Simulation summary

## rhombohedral Mg2Pb3S3Se2 (space group R-3m), (10-10) in-plane biaxial strain of +1%
r2SCAN results
atomic volume: 24 Å3/atom

## ilmenite-type MnNiO3 (space group R-3), -1% biaxial strain in the (0001) plane
HSE06 results
calculated band-gap energy: 3.5 eV
expt.: MnNiO3 (rhombohedral, R-3): band gap 2.2 eV (nanostructure, UV-visible absorption)

## Ni7Ag (space group Fm-3m)
optB88-vdW results
electronic density of states near the Fermi level (within about 0.2 eV): 1.550 states/eV per atom
DOS spin polarization near EF: -76.53 %
largest single-site spin moment (m_max): 0.606 μB

## tetragonal NbGeP (space group P4/nmm)
HISS results
calculated band-gap energy: 0.0 eV

## hexagonal yttrium silver gold telluride Y2AgAuTe (space group P-6m2), at 3 gigapascals
r2SCAN results
lowest zone-center optical phonon frequency (negative if imaginary): 45.73 cm^-1

## rhombohedral strontium nickel hydride SrNiH6 (space group R-3m)
AM05 results
lowest zone-center optical phonon frequency (negative if imaginary): 105.3 cm^-1
direction-averaged optical dielectric constant: 5.665
n_avg (long-wavelength limit, mean over directions): 2.380
optical anisotropy Δn (ne − no): 0.139

## monoclinic PtAu3 intermetallic (space group C2/m), (001) in-plane biaxial strain of +1.2%
SevenNet-l3i5 (machine-learned potential) results
remark: without LO-TO splitting
highest Γ-point phonon frequency: 134 cm^-1

## tetragonal MgNi intermetallic (space group P4/mmm)
RPA@PBEsol results
remark: doubtful: it includes the strain energy of another functional's geometry
formation energy: -0.1 eV atom⁻¹

## tetragonal Ta2Mo4CrWN4 (space group I4mm)
PBEsol results
electronic density of states near the Fermi level (within about 0.4 eV): 0.393 states/eV per atom
DOS spin polarization near EF: 22.57 %
Hill shear modulus: 162.7 GPa
VRH-averaged elastic modulus E: 416.1 GPa
frequency of the highest optical mode at Γ in the computed cell: 631.6 cm^-1
largest single-site spin moment (m_max): 2.099 μB

## trigonal Ga3P2As (space group P3m1)
PBEsol on HSE06 bands + SOC results
isotropically averaged hole mobility (T = 300 K): 438.1 cm²/Vs
basal-plane μp at 300 K: 598.9 cm²/Vs
μh,c (300 K): 116.5 cm²/Vs

## tetragonal Cs2Li4Br5Cl (space group I-42m), sheared by +2.4% between the [100] and [001] axes
CAM-B3LYP results
calculated band-gap energy: 8.9 eV

## cubic MgRuPdIn intermetallic (space group F-43m), (111) in-plane biaxial strain of -0.8%
optB88-vdW results
electronic density of states near the Fermi level (within about 0.2 eV): 0.452 states/eV per atom
average electron speed at the Fermi level: 5.206 10⁵ m/s
ΔE vs. the undeformed cell: 1.653 meV per atom
mean biaxial stress (tension positive): -2.100 GPa

## hexagonal LaNi3Cu2 intermetallic (space group P6/mmm), (0001)-plane biaxial strain: +2.4%, cell clamped out of plane
HSE06 results
calculated band-gap energy: 0.0 eV
expt.: unstrained LaNi3Cu2 (Haucke compound, P6/mmm): band gap 0 eV (a metal, no gap)

## orthorhombic lanthanum indium sulfide LaInS2 (space group Pmma)
r2SCAN results
electronic density of states near the Fermi level (within about 0.2 eV): 0.326 states/eV per atom

## trigonal Cr2FeIr9 intermetallic (space group P-3m1)
PBEsol results
remark: doubtful: two programs disagree under PBEsol
electronic density of states near the Fermi level (within about 0.4 eV): 0.919 states/eV per atom

## AgLa3Y2 (space group P4/mmm)
vdW-DF-cx results
remark: doubtful: it includes the strain energy of another functional's geometry
formation energy: 0.0 eV atom⁻¹